When unstrained WN (P-6m2) is measured, the bulk modulus is 342 GPa (powder, hydrostatic volume compression).
Q: What does PBEsol give for hexagonal WN [#187] (constrained to the NbN lattice)?
A: The K0 is 321 GPa.

Q: What does PBE give for ZrWTi2N4 [P-3m1]?
A: The D(E) averaged from about 0.2 eV below to about 0.2 eV above EF is 0.543 states/eV per atom.

Q: What does RPBE give for orthorhombic HfTaV₂Si₄ [#47]?
A: The D(E) averaged from about 0.2 eV below to about 0.2 eV above EF is 0.604 states/eV per atom.

When unstrained Mo2GaC (P63/mmc) is measured, a = 3.01, c = 13.18 Å (powder) and the density is 8.79 g/cm³ (theoretical density from lattice parameters).
Task: estimate the r2SCAN result for MAX-phase Mo₂GaC (biaxial ε∥ = +2.4%, (0001) plane).
Answer: lattice parameter along the a axis 3.134 Å, unit cell dimension c 12.72 Å, ρ 8.402 g/cm³, average nearest-neighbor distance ⟨dNN⟩ 2.282 Å, minimum distance from Mo to its nearest neighbors 2.129 Å and first-shell Mo bond distance (max.) 2.129 Å

Task: estimate the GFN1-xTB (tight binding) result for trigonal ordered In₀.₇₅Al₀.₂₅N [#156].
Answer: V/N 16.1 Å³/atom

Task: estimate the PBEsol result for rhombohedral ordered Si₂.₅Ge₀.₅C₂ [#160].
Answer: lattice parameter along the a axis 3.053 Å, unit cell dimension c 44.45 Å, ρ 3.624 g/cm³ and average nearest-neighbor distance ⟨dNN⟩ 1.939 Å

Task: estimate the PBE result for C15 CaIr2 [Fd-3m] (remark: doubtful: it includes the strain energy of another functional's geometry).
Answer: formation energy -0.41 eV/atom

In the lab, unstrained PtTe (R-3m) shows a band gap of 0 eV (a metal, no gap).
Task: estimate the LDA result for rhombohedral PtTe [#166] (under biaxial strain of +2% in the (0001) plane, other dimensions fixed).
Answer: calculated bandgap energy 0.00 eV